First-principles data

| Crystal | Space group | Case | Theory | Remark | Result | measured |
|---|---|---|---|---|---|---|
| TaWS2Se2 | P3m1 | Cl substituting for S (next to 3 W), 1 in 8 | rev-vdW-DF2 | - | substitution energy 0.8 eV | - |
| W2SSe2Te | Cm | sheet, 2 layers | rev-vdW-DF2 | - | effective mass of electrons 0.49 mₑ | - |
| FeMoCsP2(100) surface | I-4m2 | 3.9 Å film | GGA-PBE | doubtful | largest atomic spin magnetic moment 2.293 Bohr magnetons; density of electronic states g(E) within roughly 0.2 eV on either side of the Fermi level 0.809 states/eV per atom; spin polarisation in the vicinity of the Fermi level 10.32 % | - |
| calcite-type InBO3 | R-3c | neutral In vacancy, 40-atom cell | PBE0 | - | theoretical maximum gap around the Fermi energy 3.629 eV; theoretical E_gap (HOMO-LUMO) 0.000 eV; net magnetic moment of the simulation cell (spin only) 3 Bohr magnetons; largest atomic spin magnetic moment 0.246 Bohr magnetons | undoped InBO3 (R-3c): band gap = 5.4 eV (powder) |